DFT results

| Formula | Space group | Method | Result | experiment |
|---|---|---|---|---|
| ZnScGaSe2STe | P1 | LAK | mean electron mass 0.80 m_e | - |
| RbYS2 | R3m | r²SCAN | calculated band gap 2.88 eV | RbYS2 (R-3m): optical gap = 4.04 eV (at room temperature, from photoluminescence excitation spectra, on an Eu-doped single crystal) |
| intermetallic Mg4PdIn | I422 | HSE | density of states within about 0.2 eV of the Fermi level 0.282 states/eV per atom; elastic constant C11 56.93 GPa; elastic constant C12 72.42 GPa; elastic constant C13 29.24 GPa; elastic constant C33 125.3 GPa; elastic constant C44 23.19 GPa | - |
| Li3Au3HF5 | Cm | HSE | mean distance from H to its nearest neighbour 1.546 Å; mean distance from F to its nearest neighbour 1.924 Å | - |